DFT results

When a 2D form of BiSbS3 is calculated with PET-MAD-S 1.6 (machine-learned potential), the formation energy is -0.3 eV per atom.
Experiment gives unstrained Sb (R-3m) a volume of 29.99 Å³/atom (78 K, diffraction). We ran GGA-PBE on rhombohedral Sb [R-3m, #166] (under biaxial strain of -1% in the (0001) plane) and found that its volume is 32 Å³ per atom.